* chromium tantalum hafnium carbide Cr2TaHfC4 [P2/m]: MACE-MPA-0 (machine-learned potential) (remark: not the ground state; without LO-TO splitting) top optical phonon 645 cm⁻¹
* intermetallic FeCo2Ni [I-4m2], -0.8% (001) biaxial strain: PBEsol+DMFT largest lasting moment of a d shell in the paramagnet 1.906 μB, largest instantaneous moment of a d shell 2.415 μB
* sodium gold sulfide NaAuS2 [Cmcm]: rSCAN (remark: doubtful: it includes the strain energy of another functional's geometry) energy of formation -0.55 eV per atom
* Zn2AgCu3Si2Te8 [C2], -0.5% (010) biaxial strain: HSE06 onset of strong absorption (10 per μm) 1.896 eV, reflectance at 589 nm 31.97 %, refractive index at 589 nm 3.436, extinction coefficient at 589 nm 0.724, refractive index at 193 nm 1.993, extinction coefficient at 193 nm 2.279
* Sb2PTe3 [Cm], on the lattice of As2PTe3: HSE12 calculated band gap 0.00 eV
* gallium aluminum sulfide GaAlS3 [Cmc21], -0.75% (010) biaxial strain: HSE06+D3 volume 19.5 Å³ per atom
* NaSnH [P21/m]: PET-OMat-S (machine-learned potential) energy of formation -0.12 eV per atom
* Bi2Si3O9 [P63/m], at a pressure of 8 GPa: G0W0+BSE refractive index at 589 nm with excitons 1.927
* intermetallic Ag3Rh3Cu6Al4 [Cm]: r2SCAN (remark: without LO-TO splitting) top optical phonon 355 cm⁻¹
* intermetallic PuNi5 [P6/mmm]: PET-OMat-S (machine-learned potential) volume 13.4 Å³ per atom [experiment: volume = 13.62 Å³/atom (diffraction)]
* barium lutetium silver sulfide BaLuAgS3 [Cmcm], -0.5% (001) biaxial strain: r2SCAN longest distance from Ag to its first shell of neighbours 2.516 Å, strain normal to the (001) plane 0.262 %
* CO2-III [Cmce], at a pressure of 6 GPa: BEEF-vdW (remark: without LO-TO splitting) top optical phonon 2392 cm⁻¹ [experiment: CO2 (alpha-CO2 (cubic), Pa-3): highest zone-centre phonon = 2344 cm⁻¹ (film, 65 K, infrared transmission spectroscopy)]